Simulation summary

Formula	Symmetry	Case	measured	Functional	Cell volume per atom [Å^3/atom]
rhombohedral Ge₅Te₆	No. 166	-	-	r²SCAN+rVV10	27.0
monoclinic Cs₂GeO₂Se	No. 14	-	-	r²SCAN+rVV10	27.0
tetragonal ZnCa₂AsN	No. 123	-	-	r2SCAN	18.5
Pd5HgSe	P4/mmm	-	-	r2SCAN	16.6
tetragonal hafnium niobium silicide (Hf₂Nb₃Si₄)	No. 92	-	-	r2SCAN	16.4
monoclinic USbSe₄	No. 12	-	-	r²SCAN+rVV10	29.4
rock-salt ytterbium monoxide	-	no spin	YbO (Fm-3m): volume 14.35 Å³/atom (diffraction)	r²SCANh	13.9
rhombohedral Nb-W-Mo compound Nb₂W₃Mo₂	No. 166	-	-	r2SCAN	16.3
NiIn2O4	Imma	-	-	HSE06	12.4
rhombohedral barium zirconium oxide (Ba₂Zr₇O₁₆)	No. 148	-	-	HSE06	13.1
MnGa7Al24N32	Cm	-	-	r²SCANh	10.6
orthorhombic MgBaTe₂O₇	No. 40	-	volume 14.04 Å³/atom (296 K, diffraction)	r²SCAN+rVV10	13.9
rhombohedral Sb	R-3m	-	volume 29.99 Å³/atom (78 K, diffraction)	r²SCAN+rVV10	30.6
Hg2CdSe3	Cc	-	-	r2SCAN	29.3
trigonal calcium magnesium cadmium oxide (Ca₇Mg₄CdO₁₂)	No. 156	-	-	PBE0	12.2
rhombohedral lanthanum bismuth scandium oxide (LaBi₁₆Sc₁₅O₄₈)	No. 146	-	-	r²SCANh	14.0